DFT results

When Ge vacancy in cubic antiperovskite Ca3GeO in Pm-3m (in the growth that favours it most) is calculated with r2SCAN with HSE06 band edges (remark: further charges may be stable), the defect formation energy at the valence band maximum (q = +3) is 1.68 eV, the defect formation energy at the valence band maximum (q = +2) is 1.05 eV, the defect formation energy at the valence band maximum (q = +1) is 1.53 eV and the defect formation energy at the valence band maximum (q = 0) is 2.01 eV.
We ran r2SCAN+rVV10 on monoclinic IrVTe<sub>4</sub> in Cm, No. 8 and found that its volume per atom is 25 Å3/atom.
When Be on Zn's site in ZnBe2Se3 in Cc (in the growth that favours it most) is calculated with r2SCAN with HSE06 band edges, the defect formation energy E^f for a mid-gap Fermi level is 0.04 eV.
We ran r2SCAN on cubic hafnium oxide and found that its theoretical lowest direct bandgap is 4.30 eV and its theoretical band gap with SOC is 4.31 eV. Measurements on HfO2 (monoclinic, P21/c) find a smallest direct gap of 5.61 eV (powder, 300 K, diffuse reflectance). Measurements on HfO2 (phase not stated) find a band gap of 6.07 eV.
We ran r2SCAN with HSE06 band edges on a lithium-on-cadmium substitution in monoclinic Ca<sub>9</sub>CdO<sub>10</sub> in C2/m, No. 12 (Δμ at the growth limit of lowest defect ΔH<sub>f</sub>) (remark: further charges may be stable) and found that its defect formation energy E^f for a mid-gap Fermi level is 0.02 eV.
We ran r2SCAN on the (0001) surface of HoCuAl in P-62m (ending in Ho3Cu over Cu2Al3) and found that its workfunction is 3.2 eV.
We ran r2SCAN on Br<sub>i</sub> migration in ordered zinc blende Si<sub>0.5</sub>Ge<sub>0.5</sub> (singly positive) (remark: At the highest saddle the closed shell isn't the lowest electronic state) and found that its barrier to long-range migration in three dimensions is 1.81 eV.
When a vacant calcium site in orthorhombic Ca<sub>4</sub>As<sub>3</sub> in Pbam, No. 55 (8i, frac. coords. 0.09 0.74 0.27, growth conditions minimizing the defect's E<sub>form</sub>) is calculated with r2SCAN+rVV10 with HSE06 band edges (remark: further charges may be stable), the defect formation energy at the valence band maximum (q = +2) is 1.55 eV, the defect formation energy at the valence band maximum (q = 0) is 1.73 eV and the defect formation energy at the valence band maximum (q = -2) is 2.75 eV.